| compound | space group | case | method | remark | maximum zone-center phonon frequency (no LO-TO splitting) [cm^-1] | experiment |
|---|---|---|---|---|---|---|
| monoclinic PtSnS₂TeSe | No. 12 | +2.4% uniaxial strain along [010], other dimensions held | rVV10 | without LO-TO splitting | 280 | - |
| tetragonal NaBr | No. 136 | - | r2SCAN meta-GGA | without LO-TO splitting | 188 | NaBr (Fm-3m): highest zone-centre phonon = 135 cm⁻¹ (film, far-infrared transmission) |
| orthorhombic ordered Ta₃Mo₀.₅W₁.₅ | No. 38 | - | DFT (PBEsol) | without LO-TO splitting | 216 | - |
| cubic In₄Sb₃Bi | No. 215 | +3% biaxial strain in the (001) plane | r2SCAN meta-GGA | without LO-TO splitting | 162 | - |